DFT results

| crystal | symmetry | case | functional | remark | result | observed |
|---|---|---|---|---|---|---|
| Cd4HgZnSe6 | P3m1 | - | GGA-PBEsol | - | polycrystalline shear modulus in the Voigt-Reuss-Hill approximation 15.68 GPa; polycrystalline Young's modulus (Hill) 42.82 GPa; C11 73.30 GPa; C12 43.89 GPa; C13 38.15 GPa; C33 90.26 GPa | - |
| LiNbO3-type ZnSnO3 | R3c | uniaxial strain ∥ [0001]: +2.25% | DD-r²SCANH | - | calculated energy gap 3.99 eV | unstrained ZnSnO3 (R3c): band gap 3.4 eV |
| t-HfO2 | - | ε_biax = -1.2% in the (100) plane | r²SCAN | doubtful: two programs disagree under PBEsol | lowest Γ-point phonon frequency excluding acoustic modes (imaginary reported as negative) 12.58 cm-1 | - |
| hexagonal InFeO3 | - | at a pressure of 6 GPa | r²SCAN | not the ground state | volume 11.5 Å^3/atom | InFeO3 (P63/mmc) at ambient pressure: volume 11.67 Å³/atom (296 K, diffraction) |
| MgHgO2 | R-3m | - | WC | - | orientationally averaged effective hole mass (harmonic average) 1.304 m_0 | - |
| Hf2SnSiO8 | Cmm2 | on the lattice of Hf2SnTiO8 | GGA-PBEsol | without LO-TO splitting | highest optical phonon frequency at Γ 735 cm-1 | - |
| BaMoSbO6 | P312 | - | PBEsol+U | - | mean density of states in a window of roughly ±0.2 eV centred on E_F 0.268 states/eV per atom | - |
| La6As3P | Cm | - | HSE | - | ΔE_f -1.42 eV atom⁻¹ | - |
| L12 TiPt3 | - | +2% strain along the [111] axis, no transverse cell relaxation | GGA-PBEsol | - | mean density of states in a window of roughly ±0.2 eV centred on E_F 0.434 states/eV per atom; mean Fermi speed 2.498 10⁵ m/s; strain energy per atom 8.292 meV/atom; σ (uniaxial, tension positive) 8.688 GPa | - |
| GaAlN2 | R3m | - | PBEsol on HSE06 bands+SOC | - | isotropically averaged electron mobility μ_e at 300 K 1411 cm²/(V s); basal-plane electron mobility at 300 K 1401 cm²/(V s); c-axis component of the electron mobility tensor at 300 K 1431 cm²/(V s); electron mobility parallel to the applied stress at 300 K 1401 cm²/(V s); μ_n (⊥ stress, avg., 300 K) 1416 cm²/(V s); orientation-averaged mobility of holes at 300 K 65.55 cm²/(V s) | Al0.5Ga0.5N (alloy, P63mc): electron mobility 74 cm²/(V s) (film, 4.4e+18 carriers per cm³, n-type, Si-In co-doped), electron mobility 33.6 cm²/(V s) (film, doped, 1.4e+18 carriers per cm³, 295 K, Hall mobility, van der Pauw Hall effect); Al0.5Ga0.5N (alloy, wurtzite, P63mc): hole mobility 2.7 cm²/(V s) (film, 2.2e+17 carriers per cm³, p-type, Mg-doped, on AlN/sapphire template) |
| NaLi2P | R3m | - | HSE | - | calculated energy gap 1.22 eV | - |
| K2PbGeBr6 | R3 | at a pressure of 1.5 GPa | HSE | - | a-axis lattice constant 7.823 angstrom; unit-cell parameter c 19.09 angstrom; density ρ 4.124 g/cc; mean nearest-neighbour (NN) spacing 2.877 angstrom; smallest first-neighbour distance of lead 2.969 angstrom; maximum distance from Pb to its first-shell neighbors 2.977 angstrom | - |